DFT results

| Compound | Space group | System | lab value | Functional | Remark | Result |
|---|---|---|---|---|---|---|
| B1 BaS | - | under biaxial strain of +1% in the (001) plane | - | PET-OMAD-S (machine-learned potential) | - | strain-induced change in total energy 2.167 meV/atom; half-trace of the in-plane stress tensor (compression negative) 1.052 GPa |
| fluorite-type PtGa2 | Fm-3m | - | - | MACE-MPA-0 (machine-learned potential) | - | polycrystalline longitudinal elastic wave velocity v_l 3.303 km s⁻¹; transverse acoustic velocity v_T in polycrystalline form 1.274 km s⁻¹; elastic-constant Debye temperature T_D 163.9 K |
| wurtzite ZnS | P63mc, #186 | under biaxial strain of +1.5% in the (0001) plane | - | GGA-PBEsol | - | strain along the (0001) plane normal -0.931 % |
| ZnMgSSe | Pmm2, #25 | (010) in-plane biaxial strain of +2.4%, no out-of-plane cell relaxation | - | PW91 | - | directionally averaged hole effective mass (harmonic mean) 0.416 m₀; strain-induced change in total energy 10.14 meV/atom; half-trace of the in-plane stress tensor (compression negative) 2.710 GPa |
| AuCs | Pm-3m, #221 | under biaxial strain of +2.4% in the (110) plane | - | SevenNet-0+D3(BJ) (machine-learned potential) | - | strain-induced change in total energy 3.395 meV/atom; half-trace of the in-plane stress tensor (compression negative) 0.550 GPa |
| Y2C | R-3m | +1.5% biaxial strain in the (0001) plane | unstrained Y2C (R-3m): volume 22.71 Å³/atom (diffraction) | LDA | - | atomic volume 22.1 Å³ per atom |
| InScYN3 | P3m1, #156 | - | - | GGA-PBEsol | - | total (electronic + ionic) dielectric constant 45.6 |
| MgCN2 | R-3m, #166 | - | - | GGA-PBEsol | - | lowest zone-centre optic mode frequency (negative when imaginary) 257.0 cm⁻¹ |
| Sn2Ir | Fm-3m, #225 | - | - | GGA-PBE | doubtful | average band velocity magnitude at E_F 7.012 10⁵ m/s |
| beta-SrCN2 | R-3m, #166 | - | SrCN2 (phase not stated): formation enthalpy -72.5 kcal/mol (298 K) | rev-vdW-DF2 | - | formation energy per atom -0.95 eV atom⁻¹ |
| Al2InScN4 | P4mm, #99 | - | - | GGA-PBEsol | - | bulk modulus B 208 GPa |
| wurtzite CdS | P63mc | - | C33 94.8 GPa (greenockite, single crystal, 298 K, constant electric field), C44 15 GPa (greenockite, 298 K), Poisson's ratio 0.38 (hexagonal, 293 K, polycrystal average from single-crystal data), longitudinal speed of sound 4.24 km/s (wurtzite), transverse speed of sound 1.84 km/s (wurtzite), Debye temperature 220 K (wurtzite) | LDA+U | - | elastic constant C33 104.2 GPa; elastic constant C44 15.61 GPa; isotropic Poisson ratio (VRH) 0.377; polycrystalline longitudinal elastic wave velocity v_l 4.293 km s⁻¹; transverse acoustic velocity v_T in polycrystalline form 1.907 km s⁻¹; elastic-constant Debye temperature T_D 221.8 K |
| CdCl2 | R-3m | at 6 GPa | CdCl2 (R-3m) at ambient pressure: band gap 6.4 eV (single crystal, near-normal-incidence reflectance) | HSE06@PBE | - | computed direct gap E_g,dir 5.045 eV |
| Heusler PbPd2Y | Fm-3m, #225 | - | - | PET-OMAD-S (machine-learned potential) | - | bulk modulus B 103 GPa |
| Hf2CB | R-3m | - | - | optB88-vdW | - | DOS within ~0.2 eV of E_F 0.399 states/eV per atom; average band velocity magnitude at E_F 5.792 10⁵ m/s |
| AlB2-type ScB2 | P6/mmm | - | resistivity 55 μΩ cm (293 K, approximate, read from a figure) | r²SCAN | - | intrinsic resistivity at 300 K 8.8 μΩ cm |
| NbRuCo2 | P4/mmm | - | - | GGA-PBEsol | - | intrinsic resistivity at 300 K 16.3 μΩ cm |
| V3CdN | Pm-3m | on the lattice of Ni3CdN | - | GGA-PBEsol | - | DOS within ~0.2 eV of E_F 1.201 states/eV per atom; G_Hill 106.3 GPa; Young's modulus (Voigt–Reuss–Hill average) 290.4 GPa; elastic constant C11 518.4 GPa; elastic constant C12 283.2 GPa; elastic constant C44 99.38 GPa |
| GaScN2 | P3m1, #156 | under biaxial strain of +2% in the (0001) plane | - | r²SCAN | - | conduction-band effective mass 0.20 m₀ |
| AlSc2N3 | P-3m1, #164 | - | - | PET-OMAD-S (machine-learned potential) | - | isotropic average of the lattice thermal conductivity tensor at room temperature 20.44 W m⁻¹ K⁻¹; κ_lat ⊥ c at room temperature 21.12 W m⁻¹ K⁻¹; c-axis lattice thermal conductivity at room temperature 19.06 W m⁻¹ K⁻¹; isotropic average of the lattice thermal conductivity tensor at room temperature in the absence of isotopic disorder 20.44 W m⁻¹ K⁻¹ |
| Re2Nb | I4/mmm, #139 | - | - | GGA-PBEsol | - | atomic volume 15.5 Å³ per atom |
| GaInN2 | P3m1, #156 | under biaxial strain of -1% in the (0001) plane | In0.5Ga0.5N (alloy, wurtzite, P63mc): band gap 1.75 eV (film, 295 K, optical absorption) | HSE06@PBE | - | computed band gap 1.37 eV |
| WVHfC2 | R3m, #160 | - | - | r²SCAN | - | atomic volume 12.0 Å³ per atom |
| InScN2 | P3m1, #156 | - | - | rev-vdW-DF2 | - | G_Hill 46.55 GPa; Young's modulus (Voigt–Reuss–Hill average) 125.0 GPa; elastic constant C11 213.8 GPa; elastic constant C12 115.4 GPa; elastic constant C13 97.84 GPa |
| Hf2Ge | I4/mcm, #140 | - | - | GGA-PBEsol | - | bulk modulus B 145 GPa |
| rock salt BaSe | - | under biaxial strain of +1.5% in the (001) plane | unstrained BaSe (Fm-3m): volume 35.94 Å³/atom (diffraction) | GGA-PBEsol | - | atomic volume 36.2 Å³ per atom |
| InB3P4 | P-43m | - | - | GGA-PBEsol | - | theoretical density 3.853 g/cc; average nearest-neighbor distance 2.089 Å; a-axis lattice constant 4.889 Å; mean In–neighbor distance (4 nearest neighbors) 2.346 Å; mean B–neighbor distance (4 nearest neighbors) 2.052 Å |
| CaCP2 | R-3m, #166 | - | - | GGA-PBEsol | - | theoretical density 1.808 g/cc; average nearest-neighbor distance 1.963 Å; a-axis lattice constant 4.585 Å; c lattice constant 17.26 Å; average distance from the P site to the atoms in its nearest-neighbour shell 1.644 Å |
| GaP | - | under biaxial strain of +0.5% in the (001) plane | unstrained GaP (F-43m): volume 20.24 Å³/atom (diffraction) | GFN1-xTB (tight binding) | - | atomic volume 22.6 Å³ per atom |
| sphalerite-type CdSe | - | - | CdSe (P63mc): volume 28.05 Å³/atom (diffraction) | MS2 | - | atomic volume 28.5 Å³ per atom |
| Si3NbN4 | Pm-3m | - | - | GGA-PBE | - | computed band gap 0.00 eV |
| AlAs | - | under biaxial strain of -1% in the (111) plane | unstrained AlAs (zincblende, F-43m): electron mass 0.35 m_e (X minimum) | MS2 | - | conduction-band effective mass 0.32 m₀ |